Simulation summary

tetragonal Li2MnSiSe4 (space group I-42m) (+1.5% biaxial strain in the (001) plane) was studied in r2SCAN meta-GGA, where its max. atomic spin moment ms equals 4.422 Bohr magnetons, its E(ε) − E(0) equals 1.950 meV atom⁻¹ and its average in-plane stress (tensile positive) equals 0.860 GPa. Within DFT-LDA, rhombohedral Cr3GaHfSe8 (space group R3m) (spins up-up-down) is found to have a max. atomic spin moment ms of 2.573 Bohr magnetons and a total energy with respect to the solution started from parallel spins of 20.54 meV per Cr atom. TaRhNiZn (space group I-4m2) (on the lattice of TaRhPtZn) was studied in BLYP, where its max. atomic spin moment ms equals 0.000 Bohr magnetons. monoclinic MnPdSeS3 (space group Cm) (+1.6% uniaxial strain along [010], other dimensions held) was studied in DFT-LDA, where its max. atomic spin moment ms equals 2.678 Bohr magnetons. tetragonal GdBi2O4Cl (space group P4/mmm) (-3% biaxial strain in the (001) plane) was studied in LDA (VWN), where its max. atomic spin moment ms equals 6.893 Bohr magnetons. Within SOGGA, alpha-NiMoO4 (+2.4% biaxial strain in the (001) plane) is found to have a max. atomic spin moment ms of 1.544 Bohr magnetons. As measured, unstrained NiMoO4 (C2/m) has an ordered moment of 1.62 μB (for Ni, 1.5 K, neutron powder diffraction). tetragonal Rb2MoOCl5 (space group I4mm) (+1% biaxial strain in the (110) plane) was studied in r2SCAN meta-GGA, where its max. atomic spin moment ms equals 0.877 Bohr magnetons, its E(ε) − E(0) equals 0.242 meV atom⁻¹ and its average in-plane stress (tensile positive) equals 0.208 GPa. TaOsAgO6 (space group P312) was studied in HSE06 hybrid DFT, where its max. atomic spin moment ms equals 1.752 Bohr magnetons. triclinic K2H4CoS2O10 (space group P-1) was studied in HSE06 hybrid DFT, where its max. atomic spin moment ms equals 2.754 Bohr magnetons. monoclinic Na2Li2MoO4 (space group C2/m) was studied in HSE06 hybrid DFT, where its max. atomic spin moment ms equals 1.264 Bohr magnetons. Within TASK, triclinic NiTa2Cl12 (space group P-1) (-3.6% uniaxial strain along [100]) is found to have a max. atomic spin moment ms of 1.615 Bohr magnetons. Within r2SCAN meta-GGA, Ba2CoCuN (space group P4/mmm) (on the lattice of Ba2CoAuN) (remark: doubtful) is found to have a max. atomic spin moment ms of 0.218 Bohr magnetons. rhombohedral Ca2MnBr6 (space group R-3) was studied in HSE06 hybrid DFT, where its max. atomic spin moment ms equals 4.569 Bohr magnetons. monoclinic Sn2MnSe3S3 (space group Cm) (+0.5% biaxial strain in the (001) plane) was studied in HSE06 hybrid DFT, where its max. atomic spin moment ms equals 3.724 Bohr magnetons. monoclinic MnSeO5 (space group C2/c) was studied in OFR2, where its max. atomic spin moment ms equals 2.590 Bohr magnetons. Within r2SCAN meta-GGA, monoclinic NiB2O4 (space group C2/c) (spins parallel) is found to have a max. atomic spin moment ms of 1.691 Bohr magnetons.